Calculated properties

1. zinc-blende GaP (F-43m): PBEsol volume per atom 20.1 Å3/atom; vs measured: volume 20.24 Å³/atom (diffraction)
2. rhombohedral MgZnGe2O6 (R3, no. 146): PW91 (remark: doubtful: it includes the strain energy of another functional's geometry) formation energy from the elements -1.90 eV per atom
3. hexagonal BaSrCr2O6 (P63/mmc, no. 194): PBE+U volume per atom 12.8 Å3/atom
4. fluorite-type ScH2 (Fm-3m, no. 225), +1% isotropic strain within the (001) plane: PBEsol (remark: without LO-TO splitting) highest optical phonon frequency at Γ 1199 cm^-1
5. Al4TeSeS2 (P3m1), +1% biaxial strain in the (0001) plane: PBE+D3(BJ) volume per atom 24.6 Å3/atom
6. cubic RhMg (Pm-3m, no. 221), same cell size and shape as RhAl: MACE-MPA-0 (machine-learned potential) incompressibility 190 GPa
7. hexagonal WSeTe (P-6m2, no. 187), -0.75% isotropic strain within the (0001) plane: rev-vdW-DF2 conduction-band effective mass 0.46 m_0
8. monoclinic GeBiGaTe4 (P2, no. 3): PBE D_calc 6.010 g/cc, mean nearest-neighbour distance 2.778 Å, lattice constant a 7.063 Å, lattice constant b 9.746 Å, unit-cell parameter c 7.175 Å, β angle of the conventional unit cell 105.4 deg
9. trigonal Pb2GeSiO8 (P3m1, no. 156): PBEsol formation energy from the elements -1.08 eV per atom
10. orthorhombic TiSi2O6 (C222, no. 21), under 2 GPa: HSE06 computed E_gap 6.16 eV
11. tetragonal SnSb2Te4 (I-4m2, no. 119), uniaxially strained by -1% along [001]: PET-OMAD-S (machine-learned potential) volume per atom 31.9 Å3/atom; vs measured: unstrained SnSb2Te4 (R-3m): volume 31.94 Å³/atom (diffraction)
12. tetragonal TaIrCoAl (P4mm, no. 99): PBEsol elastic constant C13 182.7 GPa, elastic constant C33 358.9 GPa, elastic constant C44 137.7 GPa, ħω_p (directional average) 5.396 eV, ωp (basal plane) 5.243 eV, Drude plasma energy ħω_p along the c axis 5.688 eV